DFT results

At the r²SCAN level, SrNi<sub>2</sub>Ge [R-3m] shows a formation enthalpy of -0.43 eV atom⁻¹.
At the HSE06 level, ordered LaYMgAl<sub>0.5</sub>Ga<sub>0.5</sub> [P4mm] (superlattice with 1/1 periodicity) (remark: doubtful: it includes the strain energy of another functional's geometry) shows a formation enthalpy of -0.37 eV atom⁻¹.
At the r²SCAN level, TaIr<sub>2</sub>Co [Ama2] shows a formation enthalpy of -0.50 eV atom⁻¹.
At the r²SCAN level, K<sub>2</sub>TiCl<sub>5</sub> [P4/mmm] shows a formation enthalpy of -2.07 eV atom⁻¹.
According to PBEsol, ordered Ba<sub>0.25</sub>Sr<sub>0.5</sub>Ca<sub>0.25</sub>Ir [Pm] (superlattice with 2/2 periodicity) has a formation enthalpy of -0.17 eV atom⁻¹.
According to rev-vdW-DF2, CaLaGa4 [F-43m] (remark: doubtful: it includes the strain energy of another functional's geometry) has a formation enthalpy of -0.53 eV atom⁻¹.
According to r²SCAN, Ni<sub>2</sub>Pd<sub>3</sub>Au [Cmmm] (remark: doubtful: it includes the strain energy of another functional's geometry) has a formation enthalpy of 0.03 eV atom⁻¹.
At the PBEsol level, Ta<sub>3</sub>Al [Cmcm] shows a formation enthalpy of -0.14 eV atom⁻¹. Experimentally, Ta3Al (phase not stated) has a formation enthalpy of -37.2 kJ/mol (298 K, Knudsen effusion mass spectrometry).
At the SevenNet-0 (machine-learned potential) level, Ti<sub>5</sub>V [P-62m] shows a formation enthalpy of 0.03 eV atom⁻¹.
According to vdW-DF3-opt1, niobium monoarsenide [I4<sub>1</sub>md] (remark: doubtful: it includes the strain energy of another functional's geometry) has a formation enthalpy of -0.70 eV atom⁻¹.
At the PBEsol level, BaGa<sub>3</sub>Ge [I4mm] shows a formation enthalpy of -0.44 eV atom⁻¹.
At the WC level, Pt<sub>2</sub>Cu<sub>3</sub>Au<sub>3</sub> [P2/m] (superlattice with 1/1 periodicity) (remark: doubtful: it includes the strain energy of another functional's geometry) shows a formation enthalpy of -0.06 eV atom⁻¹.
According to PET-OMat-S (machine-learned potential), LaScAg<sub>2</sub>Cd<sub>2</sub>P<sub>4</sub> [P3m1] (superlattice with 2/2 periodicity) has a formation enthalpy of -0.61 eV atom⁻¹.
At the PET-OMAD-S (machine-learned potential) level, CdTi<sub>2</sub>Si [R-3m] shows a formation enthalpy of -0.12 eV atom⁻¹.
According to r²SCAN, TaVIr2 [P4/mmm] (3 + 3 superlattice) has a formation enthalpy of -0.59 eV atom⁻¹.
According to PBEsol, Ag2SnAsSe2S2 [P1] (1 + 1 superlattice) has a formation enthalpy of -0.18 eV atom⁻¹.
According to PET-MAD-S 1.6 (machine-learned potential), NbMoWAl [P4/mmm] (superlattice with 2/2 periodicity) has a formation enthalpy of -0.02 eV atom⁻¹.
According to PBEsol, Ti2TaNbBi2 [P4mm] (1 + 1 superlattice) has a formation enthalpy of -0.01 eV atom⁻¹.
At the optB88-vdW level, Li<sub>3</sub>AgH<sub>4</sub>S<sub>4</sub> [P2] (remark: doubtful: it includes the strain energy of another functional's geometry) shows a formation enthalpy of -0.78 eV atom⁻¹.
According to vdW-DF-cx, CoF2 [P42/mnm] (remark: doubtful: it includes the strain energy of another functional's geometry) has a formation enthalpy of -1.75 eV atom⁻¹. Measurements on CoF2 (P42/mnm) find a formation enthalpy of -692 kJ/mol (single crystal, 298 K).
At the rev-vdW-DF2 level, ZrSeHBr [R3m] shows a formation enthalpy of -1.28 eV atom⁻¹.
At the LDA level, FeNi<sub>2</sub> [P-3m1] (remark: doubtful: it includes the strain energy of another functional's geometry) shows a formation enthalpy of 0.00 eV atom⁻¹.
At the MACE-MPA-0 (machine-learned potential) level, CoIrPt<sub>2</sub>Cu<sub>2</sub> [Cm] (superlattice with 2/2 periodicity) shows a formation enthalpy of 0.01 eV atom⁻¹.
At the RPA@r2SCAN level, cubic indium mononitride shows a formation enthalpy of -0.03 eV atom⁻¹. In experiments on InN (wurtzite, P63mc), the formation enthalpy is -21 kJ/mol (298 K).
At the PET-OMAD-S (machine-learned potential) level, BaSrZn2Si2 [P4mm] shows a formation enthalpy of -0.37 eV atom⁻¹.
At the PBEsol level, CuBSeS [I2<sub>1</sub>2<sub>1</sub>2<sub>1</sub>] (superlattice with 1/1 periodicity) shows a formation enthalpy of -0.27 eV atom⁻¹.
According to PBEsol+D3(BJ), ordered Ba<sub>0.25</sub>Sr<sub>0.75</sub>InP [I4mm] (remark: doubtful: it includes the strain energy of another functional's geometry) has a formation enthalpy of -0.67 eV atom⁻¹.
According to PBEsol, Au<sub>2</sub>Ti [Cmcm] has a formation enthalpy of -0.37 eV atom⁻¹.
According to LDA, Ti<sub>2</sub>GaZn<sub>3</sub> [R-3m] (remark: doubtful: it includes the strain energy of another functional's geometry) has a formation enthalpy of -0.28 eV atom⁻¹.
At the RPA@r2SCAN level, PdGa [Pm-3m] shows a formation enthalpy of -0.61 eV atom⁻¹. Measurements on PdGa (P213) find a formation enthalpy of -143.2 kJ/mol (powder, direct synthesis calorimetry).
At the MACE-MPA-0 (machine-learned potential) level, Mn<sub>10</sub>FeCo [Cmmm] (superlattice with 1/1 periodicity) shows a formation enthalpy of -0.02 eV atom⁻¹.
At the PET-OMat-S (machine-learned potential) level, RuSiTe<sub>4</sub> [P2<sub>1</sub>/c] (superlattice with 1/1 periodicity) shows a formation enthalpy of -0.05 eV atom⁻¹.